indium monosulfide (space group I4/mmm) (under 1.5 GPa pressure) was studied in SCAN, where its V/N equals 22 Å³/atom. Experiment gives InS (Pnnm) at ambient pressure a volume of 23.29 Å³/atom (diffraction).
La<sub>2</sub>LuSn<sub>2</sub> (space group Immm) was studied in r²SCAN, where its V/N equals 32 Å³/atom.
HfZrSbAs (space group P3m1) was studied in r²SCAN, where its V/N equals 22 Å³/atom.
AgAu<sub>2</sub>InPd (space group P3m1) was studied in PET-OMat-S (machine-learned potential), where its V/N equals 20 Å³/atom.
Within rSCAN, CoYZn<sub>4</sub> (space group F-43m) (under 7.5 GPa pressure) is found to have a V/N of 14 Å³/atom.
YGaBr6 (space group Fm-3m) was studied in HSE06, where its V/N equals 37 Å³/atom.
Ga6AlN3As4 (space group R3m) was studied in PET-OMat-S (machine-learned potential), where its V/N equals 18 Å³/atom.
Within MACE-MPA-0 (machine-learned potential), HfNi<sub>3</sub>P<sub>4</sub>PdTi<sub>2</sub> (space group Pm) is found to have a V/N of 14 Å³/atom.
Within r²SCAN, InAl2As3 (space group Cc) is found to have a V/N of 25 Å³/atom.
CsBe4As3 (space group P4/mmm) was studied in r²SCAN, where its V/N equals 19 Å³/atom.
HfSeTe (space group P3m1) was studied in r²SCAN+rVV10, where its V/N equals 28 Å³/atom.
Within PBEsol, As<sub>4</sub>Ca<sub>3</sub>P<sub>2</sub>Sr<sub>3</sub> (space group P-62m) is found to have a V/N of 27 Å³/atom.
Zr3TiC2Sn2 (space group P3m1) (+2.4% uniaxial strain along [11-20]) was studied in r²SCAN, where its V/N equals 18 Å³/atom.
HfTiAu8Zn6 (space group Cmmm) (-1.2% uniaxial strain along [100]) was studied in PBEsol, where its V/N equals 16 Å³/atom.
Au<sub>3</sub>Cu<sub>2</sub> (space group R-3m) was studied in TM, where its V/N equals 15 Å³/atom.
Within PBEsol, Al<sub>5</sub>AsGaP<sub>5</sub> (space group Pmm2) is found to have a V/N of 21 Å³/atom.